First-principles data

Mn2CoAl in F-43m, -1.5% biaxial strain in the (110) plane / HSE / calculated bandgap energy 0.0 eV
NbWRu2Co2 in Imm2, No. 44 / LDA / calculated bandgap energy 0.0 eV
HfZrTiNi4As3P in Pm, No. 6, +2% (001) biaxial strain, out-of-plane dimension fixed / GGA-PBEsol / calculated bandgap energy 0.0 eV
RuNi3 in Pm-3m, on the lattice of RuPd3 / PBEsol+SOC / calculated bandgap energy 0.0 eV
CuGa2AsSe2 in I-4m2, No. 119 / PBEsol+D3(BJ) / calculated bandgap energy 0.0 eV
B20 PtAl, uniaxially strained by +1.5% along [110], zero transverse strain / HSEsol / calculated bandgap energy 0.0 eV [experiment: unstrained PtAl (cubic chiral B20 (FeSi type), P213): band gap = 0 eV (metallic, no gap)]
C6H8N2O3 in C2/c, No. 15, under 1.5 GPa / HSE06+D3(BJ) / calculated bandgap energy 4.5 eV
Rb2PbF2I4 in I4/mmm, No. 139 / r2SCANh / calculated bandgap energy 1.3 eV
NbMo7 in P4/mmm, No. 123, under 5 GPa / HSE / calculated bandgap energy 0.0 eV
Hf5ZrC2P2 in Amm2, No. 38, -1.5% biaxial strain parallel to (100) / r2SCAN+SOC / calculated bandgap energy 0.0 eV
ScRh5Sb in P4/mmm, on the lattice of ScPd5Sb / GGA-PBEsol / calculated bandgap energy 0.0 eV
MoFeGaC in P-3m1, No. 164 / r²SCAN / calculated bandgap energy 0.0 eV
ZrWSe2Te2 in P-3m1, No. 164 / OFR2 / calculated bandgap energy 0.0 eV
LaAsS4 in I41/a, No. 88 / PBEsol0 / calculated bandgap energy 2.0 eV
Ba3V2O3S4 in P63 / HSE (remark: doubtful) / calculated bandgap energy 0.9 eV
C4HN5 in P21/c, No. 14, under 2 GPa / HSE06+D3(BJ) / calculated bandgap energy 4.9 eV